First-principles data

| Formula | Symmetry | Case | Functional | Remark | Result | experiment |
|---|---|---|---|---|---|---|
| Ba2SbBr | R-3m | - | PBEsol | doubtful | total (electronic + ionic) dielectric constant 16.3 | - |
| ScAl3Ga2N6 | P3m1 | - | HSE06 | - | enthalpy of formation -1.19 eV/atom | - |
| zinc-blende BP | F-43m | -1% uniaxial strain along [110] | optPBE-vdW | - | strain energy 1.445 meV per atom; longitudinal stress in uniaxial tension (+) or compression (−) -3.818 GPa | - |
| Nb$_{5}$Sn | No. 65 | - | PBEsol | - | Debye temperature derived from elastic moduli 312.0 K | - |
| Zr$_{5}$Ir | No. 65 | on the lattice of Nb5Ir | HSE06 | - | lowest Γ-point phonon frequency excluding acoustic modes (imaginary reported as negative) 124.1 cm-1 | - |
| Cd2B | P-3m1 | on the lattice of Mg2B | r²SCAN | - | mean NN distance 2.492 Å; average Cd-site bond length (first coordination sphere) 2.938 Å | - |
| Zr3Ru6SnGe2 | Immm | - | PET-OMat-S (machine-learned potential) | - | speed of sound (shear waves, polycrystal) 3.143 km/s; Debye temperature derived from elastic moduli 414.4 K | - |
| HfZrPtSe6 | P3m1 | - | rVV10 | - | V/N 24.7 A^3/atom | - |
| ordered Ca$_{3}$Si$_{0.5}$Ge$_{0.5}$O | No. 44 | - | PBEsol | - | V/N 20.3 A^3/atom | - |
| 3R-tantalum disulfide | - | -1% uniaxial strain along [0001] | optB88-vdW | - | V/N 19.4 A^3/atom | unstrained TaS2 (Fmm2): volume 35.06 Å³/atom (diffraction) |
| TiRhZn | No. 99 | - | AM05 | - | density of electronic states g(E) within roughly 0.2 eV on either side of the Fermi level 0.584 states/eV per atom | - |
| Y$_{2}$AgGe | No. 38 | on the lattice of Y2AgSi | SCAN | - | calculated band-gap energy 0.00 eV | - |
| CdN$_{6}$ | No. 5 | at 15 GPa | PBEsol | - | lowest Γ-point phonon frequency excluding acoustic modes (imaginary reported as negative) 64.93 cm-1; relative permittivity ε$_{r}$ (electronic contribution, averaged over directions) 4.980; static refractive index n(0) averaged over directions 2.232 | - |
| ordered Mg$_{0.75}$Hg$_{0.25}$O | No. 25 | - | PBEsol | - | V/N 12.7 A^3/atom | - |
| Rb$_{3}$AgMg$_{4}$Sb$_{4}$ | No. 107 | - | MS-B86bl | - | enthalpy of formation -0.44 eV/atom | - |
| Mg$_{2}$SO | No. 65 | +3.6% shear strain between [010] and [100] | PET-OMAD-S+D3(BJ) (machine-learned potential) | - | strain energy 0.185 meV per atom; τ$_{shear}$ 0.309 GPa | - |
| Na$_{6}$OPo$_{2}$ | No. 164 | - | rev-vdW-DF2 | - | electron band mass 0.11 mₑ | - |
| ordered Cd$_{0.6}$Zn$_{0.4}$S$_{0.2}$Te$_{0.8}$ | No. 44 | - | Stillinger-Weber (force field) | without LO-TO splitting | maximum zone-center phonon frequency (no LO-TO splitting) 360 cm-1 | - |
| TaNb4 | I4/m | - | WC | - | density of electronic states g(E) within roughly 0.4 eV on either side of the Fermi level 1.418 states/eV per atom | - |
| Ba$_{2}$Zn$_{2}$As$_{2}$O | No. 139 | - | HSE06 | - | V/N 23.4 A^3/atom | - |
| YSc2In2N5 | Imm2 | - | rev-vdW-DF2 | - | calculated band-gap energy 1.21 eV | - |
| Ti$_{6}$P | No. 162 | - | r2SCAN+rVV10 | doubtful: it includes the strain energy of another functional's geometry | enthalpy of formation -0.26 eV/atom | - |
| VSnS$_{2}$Se$_{2}$ | No. 164 | - | LDA | doubtful: it includes the strain energy of another functional's geometry | enthalpy of formation -0.55 eV/atom | - |
| Ra2AuInO4 | P4/mmm | +1.5% biaxial strain in the (110) plane | HSE06 | - | lowest Γ-point phonon frequency excluding acoustic modes (imaginary reported as negative) 49.89 cm-1 | - |
| Ca$_{2}$AuAg | No. 225 | - | HSE06 | doubtful: it includes the strain energy of another functional's geometry | enthalpy of formation -0.48 eV/atom | - |
| MgTi$_{2}$O$_{4}$ | No. 227 | +2% uniaxial strain along [001], other dimensions held | PBEsol | without LO-TO splitting | maximum zone-center phonon frequency (no LO-TO splitting) 627 cm-1 | - |
| KSbO2 | C2/c | - | MACE-MPA-0 (machine-learned potential) | - | enthalpy of formation -1.68 eV/atom | - |
| BaSrTe2O6 | R-3 | - | HISS | - | c$_{13}$ 29.20 GPa; c$_{33}$ 57.37 GPa; c$_{44}$ 16.33 GPa; Poisson's ratio (Voigt–Reuss–Hill average) 0.300; speed of sound (longitudinal, polycrystalline) 4.016 km/s; speed of sound (shear waves, polycrystal) 2.145 km/s | - |
| La$_{5}$Cu | No. 123 | - | AM05 | - | density of electronic states g(E) within roughly 0.4 eV on either side of the Fermi level 1.343 states/eV per atom | - |
| Sn$_{8}$PbGe | No. 83 | - | r²SCAN | doubtful | density of electronic states g(E) within roughly 0.4 eV on either side of the Fermi level 0.419 states/eV per atom | - |
| RbMg$_{4}$As$_{3}$ | No. 123 | - | r²SCAN | - | enthalpy of formation -0.81 eV/atom | - |
| MoVC | No. 11 | - | HSE06 | - | V/N 11.4 A^3/atom | - |